First-principles data

According to DD-r²SCANH with spin-orbit coupling, 3R-AgScO₂ has a calculated band gap of 3.99 eV. Experiment gives it an optical gap of 3.8 eV (powder, diffuse reflectance).
According to r²SCAN, LaSiO₃ [P2₁/c, no. 14] (no spin) has a cell volume per atom of 17.7 Å³/atom.
At the r²SCAN+rVV10 level, the (011̄2) surface of K₃Na₃Bi₇Te₁₄ [R3̄, no. 148] shows a work function of 5.14 eV.
At the r²SCAN level, La₂BiO₂ [Cmce, no. 64] shows a cell volume per atom of 23.9 Å³/atom.
According to HSE, Sr4Ta4O13(O2) [Cm] has a calculated band gap of 4.08 eV.
At the a learned potential, on a structure that the potential relaxed and DFT didn't level, Ba₅PtCuAl₁₈ [I4̄, no. 82] shows a V_MLIP (MLIP-relaxed geometry, not DFT-relaxed) of 22.50 Å³/atom, a MLIP formation energy (MLIP-relaxed structure, no DFT relaxation) of -0.341 eV atom⁻¹ and an energy relative to competing phases from a machine-learning potential, on a geometry optimized with the potential but not with DFT of 46 meV atom⁻¹.
According to r²SCAN, Cu₃Ru₄O₁₂ [Im3̄, no. 204] has a magnetic moment per atom of 0.37 μ_B/atom.
At the r²SCAN level, BaB₆C₁₅N₃ [R32, no. 155] shows a density ρ of 2.03 g/cm³, an energy relative to competing phases of 73 meV atom⁻¹, an energy of cohesion of 7.07 eV atom⁻¹ and a DOS at the Fermi level of 0.12 per eV per atom.